First-principles data

* La2YAlO6 (P4/mmm): MACE-MPA-0 (machine-learned potential) minimum optical phonon frequency ω_min at the Γ point (imaginary modes negative) -254.4 cm-1
* K2PtCl4 (dipotassium tetrachloroplatinate) (P4/mmm): GGA-PBEsol electron effective mass 0.86 mₑ
* Mn2FeCoNi12 (I4/mmm): GGA-PBEsol a 4.937 Å, c lattice constant 14.03 Å, volumetric mass density 9.025 g/cm3, average nearest-neighbor distance 2.452 Å
* MgNiFe4O8 (R3m), -2.4% biaxial strain in the (0001) plane: r²SCAN (remark: not the ground state) largest atomic spin magnetic moment 4.144 μB, average in-plane stress (tensile positive) -8.083 GPa
* HfNiSi2 (Pmm2), at 5 gigapascals: GGA-PBEsol calculated energy band gap 0.0 eV
* TaVO5 (Cmmm): GGA-PBEsol atomic volume 17 Å³/atom [experiment: TaVO5 (Pnma): volume = 16.19 Å³/atom (diffraction)]
* CdBe4S5 (R3m): BLYP harmonic mean of the directional hole effective masses 0.738 mₑ
* Al2Te3 (P-3m1): DFT-LDA DOS near EF (about ±0.2 eV) 0.327 states/eV per atom
* Sc3BSn (Pm-3m), uniaxial strain ∥ [111]: +2%, transverse dimensions constant: PET-OMat-S (machine-learned potential) minimum optical phonon frequency ω_min at the Γ point (imaginary modes negative) 117.0 cm-1
* Zn2SeTe (Pm), ordering with Pm symmetry, 44% of pairs unlike: HSE06@PBE calculated energy band gap 1.6 eV [experiment: ZnSe0.5Te0.5 (alloy, F-43m): band gap = 2.3 eV]
* LuRe2SiC (Cmcm): SevenNet-l3i5 (machine-learned potential) (remark: without LO-TO splitting) highest phonon wavenumber at q = 0 (without LO–TO splitting) 943 cm-1
* Pb3ZrTi2O9 (Pmm2): PET-OMat-S+D3(BJ) (machine-learned potential) atomic volume 14 Å³/atom